compound; space group; system; functional; remark; result; observed
alarsite (AlAsO4); -; -; PBE+D3(BJ); -; CBM effective mass 0.53 m0; -
GeBi2Te4; -; sheet; PBEsol; -; calculated minimum direct band gap 1.108 eV; -
KLaHf2O6; P4/mmm; P = 1.5 GPa; PBEsol; -; (V − V_0)/V_0 -0.818 %; -
8H-ZnS; -; ε_biax = +1.6% in the (0001) plane, all other strains zero; PBE; -; "directionally averaged hole effective mass (harmonic mean) 0.367 m0; E_strain 4.561 meV atom⁻¹; mean in-plane stress (negative in compression) 2.467 GPa"; unstrained ZnS (phase not stated): hole mass 0.58 m_e
Mg4TeO7; F-43m; -; MACE-MPA-0 (machine-learned potential); without LO-TO splitting; highest phonon wavenumber at q = 0 (without LO–TO splitting) 664 cm-1; -
GaS; -; sheet; r2SCAN; -; ionisation energy 6.5 eV; -
Mg2Zn3O5; R3m; -3% [0001] uniaxial strain; rigid-ion Morse (force field); -; "E_strain 5.340 meV atom⁻¹; longitudinal stress in uniaxial tension (+) or compression (−) -4.620 GPa"; -
ZrSi2O6; C222; +1.5% (001) biaxial strain; PBE0@PBE; -; calculated band-gap energy 7.5 eV; -
CoAg4; P-1; -; PET-OMat-S (machine-learned potential); -; enthalpy of formation 0.3 eV/atom; -
GaSbSeTe2; R3m; -; PBE+D3(BJ); -; "density 6.466 g cm⁻³; mean distance to the closest neighbouring atom 2.845 Å; unit-cell parameter a 4.051 Å; c 28.50 Å; average nearest-neighbor distance at the 6-coordinate Ga site 2.791 Å"; -
PbGe7; Amm2; -; PET-MAD-S 1.6 (machine-learned potential); -; "arithmetic mean of the Voigt and Reuss shear moduli 28.04 GPa; E_VRH 71.77 GPa; Voigt-Reuss-Hill Poisson ratio ν_VRH 0.280; longitudinal sound speed in the polycrystalline material 3.957 km s⁻¹; aggregate shear-wave velocity V_S 2.187 km s⁻¹; θ_D from the mean sound velocity 247.0 K"; -
cuprite (Cu2O); -; -; PET-OMat-S (machine-learned potential); -; cell volume per atom 13 Å³/atom; volume 12.96 Å³/atom (diffraction)
Ruddlesden–Popper Sr3Ru2O7; I4/mmm; -; SevenNet-0 (machine-learned potential); -; cell volume per atom 14 Å³/atom; volume 12.96 Å³/atom (diffraction)
rutile (TiO2); -; -; PBE; -; cell volume per atom 11 Å³/atom; volume 10.41 Å³/atom (diffraction)
MnSe2; Pa-3; -; HSE03; -; calculated band-gap energy 0.0 eV; -
ZrP2; P6/mmm; -; MACE-MPA-0 (machine-learned potential); -; cell volume per atom 17 Å³/atom; ZrP2 (Pnma): volume 16.69 Å³/atom (diffraction)